With GGA-PBEsol, we obtain for BaCaTaNbO₆ in F4̄3m (uniaxial strain ε = +3% along [001]) a cell volume per atom of 13 Å³ per atom.
Calculations on C₂₈H₂₄N₂O₄S₄ in P1̄ with HSE06+D3(BJ) (remark: doubtful: the cell isn't fully relaxed) yield a cell volume per atom of 10 Å³ per atom. When it is measured, the volume is 10.78 Å³/atom (296 K, diffraction).
With r²SCAN, we obtain for Zr₃NbAl₂C₂ in P3m1 (+2% (0001) biaxial strain) a cell volume per atom of 17 Å³ per atom.
With rev-vdW-DF2, we obtain for AuSnBi in I4mm a cell volume per atom of 25 Å³ per atom.
With EAM (force field), we obtain for Zr8Ni in I4/mmm (remark: doubtful: it relaxed to a cell whose proportions differ from the given one's by over 8%) a cell volume per atom of 22 Å³ per atom.
With MS2, we obtain for HgSnS in P3m1 a cell volume per atom of 25 Å³ per atom.
With r²SCAN, we obtain for Bi₂GeO₅ in Cmc2₁ (-1% (100) biaxial strain) a cell volume per atom of 14 Å³ per atom. In experiments on unstrained Bi2GeO5 (Cmc21), the volume is 14.46 Å³/atom (diffraction).
Calculations on Au₂ZnGa₃ in Pn3̄m with MACE-MPA-0 (machine-learned potential) yield a cell volume per atom of 20 Å³ per atom.
Calculations on Co₂NiCu₃Sn₂ in Pm (uniaxial strain ε = +0.5% along [001]) with SevenNet-0 (machine-learned potential) yield a cell volume per atom of 14 Å³ per atom.
Calculations on Nb₆WFe in Amm2 with GGA-PBEsol yield a cell volume per atom of 16 Å³ per atom.
Calculations on titanium in Fd3̄m with SevenNet-l3i5 (machine-learned potential) yield a cell volume per atom of 18 Å³ per atom. Experimentally, Ti (P63/mmc) has a volume of 17.64 Å³/atom (diffraction).
With HSE12s, we obtain for Li₃In in I4/mmm a cell volume per atom of 18 Å³ per atom.
With GGA-PBEsol, we obtain for LiBi in P6₃/mmc a cell volume per atom of 22 Å³ per atom.
With GGA-PBEsol, we obtain for Ti₅Al₂C₃ MAX phase (-1% (112̄0) biaxial strain) a cell volume per atom of 13 Å³ per atom.
With PET-OMat-S (machine-learned potential), we obtain for Mo₃V in Cmcm a cell volume per atom of 15 Å³ per atom.
With r²SCAN, we obtain for BeZnGe2N4 in I-42m a cell volume per atom of 10 Å³ per atom.
Calculations on Li₂TaBiO₆ in R3 with r²SCAN yield a cell volume per atom of 11 Å³ per atom.
Calculations on cubic calcium metasilicate perovskite (-0.75% (001) biaxial strain) with rigid-ion Morse (force field) yield a cell volume per atom of 10 Å³ per atom. As measured, unstrained CaSiO3 (P-1) has a volume of 13.36 Å³/atom (diffraction).
With vdW-DF2, we obtain for La₆FeBi₂ in P6̄2m a cell volume per atom of 35 Å³ per atom.
Calculations on Al₄S₄SeTe in C2/m with LDA yield a cell volume per atom of 24 Å³ per atom.
Calculations on Ba₂MnO₃ in P3̄m1 (at 8 gigapascals) with rigid-ion Morse (force field) yield a cell volume per atom of 16 Å³ per atom. Experiment gives Ba2MnO3 (Cc) at ambient pressure a volume of 17.88 Å³/atom (diffraction).
Calculations on SnSiC₄P₈ in P4̄3m with r²SCAN yield a cell volume per atom of 60 Å³ per atom.
With r²SCAN, we obtain for TaNb3As4Se4 in C2 (at 10 GPa) a cell volume per atom of 18 Å³ per atom.
With GGA-PBEsol, we obtain for SrRu₂GeAs in Cm (remark: doubtful: it relaxed to a cell whose proportions differ from the given one's by over 8%) a cell volume per atom of 19 Å³ per atom.
Calculations on Fe₆CN₂ in P3̄1m (at 15 gigapascals) with r²SCAN (remark: doubtful) yield a cell volume per atom of 9 Å³ per atom.
Calculations on TaNb₂ZrS₈ in P6̄m2 with rev-vdW-DF2 yield a cell volume per atom of 20 Å³ per atom.
With r²SCAN, we obtain for HgF2 in Pnma a cell volume per atom of 13 Å³ per atom. Experimentally, HgF2 (Fm-3m) has a volume of 14.17 Å³/atom (diffraction).
With HSE06, we obtain for YAuOTe in Cmme a cell volume per atom of 21 Å³ per atom.
Calculations on cesium hexachlorostannate in I4/mmm (initial structure: P4/mnc) with GGA-PBEsol yield a cell volume per atom of 31 Å³ per atom. In the lab, Cs2SnCl6 (Fm-3m) shows a volume of 30.78 Å³/atom (diffraction).
Calculations on Sn₂CrTe₂F₂ in P4̄m2 (+3% (001) biaxial strain) with r²SCAN (remark: not the ground state) yield a cell volume per atom of 24 Å³ per atom.
Calculations on C₄H₄N₂O₃ in P1̄ (at 1.5 gigapascals) with r²SCAN+D4 yield a cell volume per atom of 8 Å³ per atom. Experiment gives C4H4N2O3 (P-1) at ambient pressure a volume of 9.08 Å³/atom (150 K, diffraction).
With HSE06, we obtain for HfZrCu2Ga2 in P-6m2 (-1% uniaxial strain along [0001]) a cell volume per atom of 16 Å³ per atom.